- La$_2$O$_6$TiZn (#14): HSE06 calculated direct band gap 4.75 eV, calculated SOC-corrected band gap 4.74 eV, mass density 6.56 g/cm3, decomposition energy (negative if stable) 25 meV per atom; vs expt.: band gap 3.9 eV (powder, diffuse reflectance)
- Al$_4$Co$_3$CuSi$_2$ (#164): r2SCAN calculated band gap 0.00 eV
- spinel Al$_2$MgS$_4$, start: r²SCAN: G0W0 from r²SCAN lowest direct r2SCAN+G0W0 bandgap 4.30 eV, offset of the smallest direct gap above the band gap in G0W0 starting from r2SCAN 0.06 eV; vs expt.: Al2MgS4 (Pnma): band gap 4.14 eV (single crystal, 300 K, optical energy gap)
- GeIn$_2$MgP$_4$ (#31): r2SCAN magnetic moment 0.00 μB per atom
- AlAs$_2$NaSi$_3$ (#160): r2SCAN modulus of rigidity 29 GPa, E-modulus 74 GPa
- GaIn$_6$O$_{12}$Sn (#148): r2SCAN V/N 12.9 Å^3/atom
- Cs2NaAs3O9 (P213): r2SCAN V/N 19.2 Å^3/atom
- ScSbO4 (Cmmm): fully quasi-harmonic phonons in HSE06 (with r²SCAN's k-mesh correction) full-QHA orientation-averaged linear expansion coefficient α$_L$ at 300 K with the HSE06 hybrid functional 4.2 ×10⁻⁶ K⁻¹
- CaGe3Se4 (P1): B3LYP calculated direct band gap 2.27 eV, calculated SOC-corrected band gap 2.21 eV, mass density 4.24 g/cm3, decomposition energy (negative if stable) 23 meV per atom
- Ga$_2$GeMgN$_4$ (#31): r²SCAN, from the elastic constants longitudinal sound velocity v$_l$ (polycrystalline average) 7.75 km s⁻¹, shear-wave speed in the polycrystal 4.40 km s⁻¹, Debye temperature θ$_D$ calculated from elastic constants 644 K
- B$_{12}$Na (#225), (110) surface plane: r2SCAN surface formation energy 1.62 J m⁻²
- GeLi$_3$Rh$_2$ (#164): r2SCAN ΔH$_f$ -0.39 eV atom⁻¹
- ZrF$_4$·3H$_2$O (#2): r²SCAN+rVV10 mass density 2.95 g/cm3, decomposition energy (negative if stable) -14 meV per atom, atomization energy per atom 4.43 eV atom⁻¹; vs expt.: density 2.792 g/cm³ (single crystal)
- LiN$_4$Ti$_4$ (#87): r2SCAN modulus of rigidity 134 GPa, E-modulus 325 GPa
- Fe2VAl (Fm-3m): r2SCAN V/N 11.3 Å^3/atom
- InBi3 (R-3m): r²SCAN+rVV10 modulus of rigidity 18 GPa, E-modulus 48 GPa
- ordered Nb$_3$Sn$_{0.25}$Ge$_{0.75}$ (#202), (321) surface plane: r2SCAN surface formation energy 2.11 J m⁻²
- bixbyite In2O3 (Ia-3): MPB, on r²SCAN with the gap of HSE06 min. wavelength for anomalous dispersion (negative β$_2$) in a waveguide 763 nm
- AcAs (Fm-3m): HSEsol ΔH$_f$ -1.71 eV atom⁻¹
- O$_4$TeZn (#13): AMSET without the carriers' screening of phonons (r²SCAN's bands fitted to HSE06's, with spin-orbit coupling) POP share of the total hole scattering rate at 900 K (pure crystal) 98 %, thermoelectric power factor (PF) anisotropy ratio, best/worst axis, with hole doping optimized for the best axis (AMSET, T = 900 K) 2.5, maximum p-type power factor along the best axis at 900 K from AMSET 3.1 μW/(cm K²), hole conductivity σ$_p$ from AMSET (10¹⁹ holes/cm³, 900 K) 0.00 S/cm, hole mobility at p = 10¹⁹ cm⁻³ and 900 K (AMSET) 0.0 cm² V⁻¹ s⁻¹
- WOF6 (Cm), (31-1) surface: r²SCAN+U+rVV10 surface formation energy 0.11 J m⁻²
- ordered Sr$_{0.5}$Ca$_{0.5}$MnBiH (#51): HSE06 magnetic moment 0.00 μB per atom
- Mg$_3$N$_7$Ti$_4$ (#12): PBEsol bulk resistivity at room temperature 43.2 micro-ohm cm
- AcPtSb (#194): r2SCAN magnetic moment 0.00 μB per atom
- B$_5$CMg$_3$ (#187), spin-orbit: if heavy: anisotropic Eliashberg theory in r²SCAN T$_c$ (anisotropic Eliashberg, r2SCAN, any SOC correction included) 25.1 K
- C$_6$ClSr (#164): r2SCAN mass density 2.79 g/cm3, decomposition energy (negative if stable) 33 meV per atom, atomization energy per atom 6.64 eV atom⁻¹, DOS at E$_F$ 0.08 per eV per atom
- Heusler Ru$_2$SnZr: r2SCAN K$_0$ 209 GPa
- ordered W$_{0.75}$Mo$_{0.25}$Se$_2$ (#187): vdW-DF-cx mass density 8.78 g/cm3, decomposition energy (negative if stable) 1 meV per atom
- InGeSiP (Cc): r2SCAN electronic contribution to the dielectric constant 13.39
- Tm2O3 (C2/m): HSE06 (remark: 4f levels left out) calculated band gap 5.77 eV; vs expt.: Tm2O3 (Ia-3): band gap 5.4 eV (optical edge)
- zinc-blende AlAs: HSE06 calculated direct band gap 2.87 eV, calculated SOC-corrected band gap 1.99 eV; vs expt.: smallest direct gap 3.02 eV (zincblende, 300 K, earlier measurement quoted from literature), band gap 2.15 eV (300 K)
- ilmenite-type TiSnO3 (R-3): r²SCANh calculated direct band gap 2.54 eV, calculated SOC-corrected band gap 2.11 eV, mass density 4.43 g/cm3, decomposition energy (negative if stable) 19 meV per atom; vs expt.: band gap 1.82 eV (powder, diffuse reflectance)